Task: estimate the PBEsol result for ordered Cd0.25Zn0.75S [P3m1].
Answer: computed maximum gap around the Fermi energy 1.398 eV and computed energy separation between the highest filled and lowest empty states 1.398 eV
Measurements on Cd0.25Zn0.75S (alloy, P63mc) find a band gap of 3.2 eV (film, optical absorption).

Task: estimate the HSE06@PBE result for a neutral Se-on-W antisite (next to 6 S) in W2Mo2S7Se [Cm] (24-atom cell).
Answer: computed maximum gap around the Fermi energy 0.648 eV and computed energy separation between the highest filled and lowest empty states 0.575 eV

Task: estimate the SCAN result for the point defect Se_Sb (site 1 of 3) in Al4As3Ga2Sb3 [Cm] (11.1% Se-doped).
Answer: computed maximum gap around the Fermi energy 0.697 eV and computed energy separation between the highest filled and lowest empty states 0.000 eV

Task: estimate the HSE06@PBE result for RbLaS2 [R-3m].
Answer: computed maximum gap around the Fermi energy 3.990 eV and computed energy separation between the highest filled and lowest empty states 3.990 eV
In the lab, RbLaS2 (R-3m) shows a band gap of 3.84 eV (doped, band edge in photoluminescence excitation).